How well do first-principles methods describe BaP2O6 (P21/c)?

Volume: calculated: r²SCAN 14.06 Å³/atom; r2SCAN+rVV10 13.77 Å³/atom | measured: 13.94 Å³/atom (diffraction)